First-principles data

| Crystal | Space group | Case | measured | Method | Remark | Result |
|---|---|---|---|---|---|---|
| orthorhombic Hf2TiNi2 | Immm | (001)-oriented surface, slab thickness = 12.6 Å | - | r²SCAN | - | surface formation energy 2.27 J/m2 |
| LiCa2RuO6 | P21/c | - | - | PBEsol+DMFT | - | largest long-lived d-shell local moment in the paramagnetic state 0.521 μ_B; maximum instantaneous local moment of a d shell 1.754 μ_B |
| rhombohedral Ti3NiS6 | R-3 | (11-20)-oriented surface, slab thickness = 5.8 Å | - | r2SCAN+rVV10 | - | EA 5.15 eV |
| orthorhombic IrPTe | Pca21 | (010)-oriented surface, slab thickness = 12.1 Å | - | HSE | - | valence band maximum below the vacuum level 5.38 eV |
| orthorhombic ordered CdSe0.75Te0.25 | Amm2 | antimony dopant on a tellurium site (SbTe), on 1 of 4 sublattice sites | - | r2SCAN+SOC | doubtful: it includes the strain energy of another functional's geometry | substitutional energy 1.75 eV |
| ZrTeSe4 | P2/m | Hf substituting for Zr, 1 in 4 | - | DD-PBE0 | - | theoretical maximum bandgap in the neighbourhood of the Fermi energy 0.964 eV; theoretical E_gap (HOMO-LUMO) 0.964 eV |
| monoclinic LaCuS2 | P21/c | antimony dopant on a sulfur site (SbS) (3-fold site), on 1 of 16 sublattice sites | - | r²SCAN | - | substitutional energy 2.77 eV |
| orthorhombic LaAt3 | Cmcm | two-dimensional structure, 1 monolayer | - | r2SCAN+D4 | - | EA 3.56 eV |
| orthorhombic PbSnTe2 | Pmma | neutral lead-on-tellurium antisite (PbTe) (next to 4 Pb and 2 Sn), 32-site supercell | - | r²SCAN | - | avg. 1NN radial relaxation around the defect (+ outward, − inward) -0.076 angstrom; maximum displacement of a host atom from its unrelaxed position 0.104 angstrom |
| rhombohedral Ga7AlAsSb7 | R3m | neutral aluminum-on-antimony antisite (AlSb) (site 7 of 7), 48-atom simulation cell, with respect to the elemental phases | - | r2SCAN+D3(BJ) | doubtful: it includes the strain energy of another functional's geometry | ΔEf 1.82 eV |
| CeS2 | P4/nmm | (100) surface, 12.0 Å film | - | r2SCAN+SOC | doubtful: it includes the strain energy of another functional's geometry | surface formation energy 0.29 J/m2 |
| trigonal Zr2Sn3S10 | P-3m1 | indium dopant on a tin site (InSn) (site 2 of 2), on 1 of 9 sublattice sites | - | r2SCAN+D3(BJ) | - | total spin magnetic moment of the cell 1 μ_B; largest on-site spin moment 0.134 μ_B |
| tetragonal Pd4Ag5 | I4/mmm | magnesium dopant on a silver site (MgAg) (next to 6 Ag and 6 Pd), on 1 of 15 sublattice sites | - | GGA-PBEsol | doubtful | density of states within about 0.4 eV of the Fermi energy 0.516 states/eV per atom |
| cubic CuSbSe | P213 | - | - | TM | - | density of states within about 0.4 eV of the Fermi energy 0.493 states/eV per atom |
| Pt2Sn3 | P63/mmc | Al substituting for Sn (10-fold site), 16.7% Al | - | optB88-vdW | - | density of states within about 0.4 eV of the Fermi energy 0.308 states/eV per atom |
| tetragonal ordered Hf0.75Zr0.25C | P4/mmm | (110)-oriented surface, slab thickness = 4.6 Å | - | r2SCAN+rVV10+SOC | doubtful: it includes the strain energy of another functional's geometry | surface formation energy 2.17 J/m2 |
| tetragonal CaPdMnGe2 | I-4m2 | (100)-oriented surface, slab thickness = 4.1 Å | - | PBEsol+SOC | doubtful: it includes the strain energy of another functional's geometry | surface formation energy 1.24 J/m2 |
| stannite Cu2HgSnSe4 | I-42m | Rh substituting for Cu, 1 in 8 | - | r²SCAN | doubtful: the moment doesn't fit the electron count, so bands are partly filled on this k-mesh | total spin magnetic moment of the cell 1.031 μ_B; largest on-site spin moment 0.555 μ_B |
| V5GaAl2 | - | (100) slab, ~9 Å thick ({110} of the parent tetragonal lattice), outermost Al replaced by Zn | - | HSE | - | theoretical energy gap 0.00 eV |
| MgZnSiO4 | C2/m | B substituting for Si, 1 in 4 | - | r²SCAN | - | cell parameter a 10.29 angstrom; lattice parameter b 5.908 angstrom; cell parameter along the c axis 4.751 angstrom; mean distance between the dopant and its 4 nearest neighbours 1.503 angstrom; change in cell volume per atom -2.357 % |
| tetragonal LaCoPdP2 | P4/nmm | (110)-oriented surface, slab thickness = 8.2 Å | - | PET-OMat-S (machine-learned potential) | - | surface formation energy 1.10 J/m2 |
| Hf3Pd2NiGaAl2 | Amm2 | - | - | GGA-PBEsol | without LO-TO splitting | highest optical phonon frequency at Γ 305 1/cm |
| monoclinic Ba3Sc2Bi4 | C2/m | (010)-oriented surface, slab thickness = 4.9 Å | - | HSE | - | valence band maximum below the vacuum level 3.87 eV |
| CsGaS3 | P21/c | In substituting for Ga, 1 in 8 | undoped CsGaS3 (P21/c): band gap = 2.78 eV (powder, optical absorption edge) | DD-PBE0 | - | theoretical maximum bandgap in the neighbourhood of the Fermi energy 4.520 eV; theoretical E_gap (HOMO-LUMO) 4.520 eV |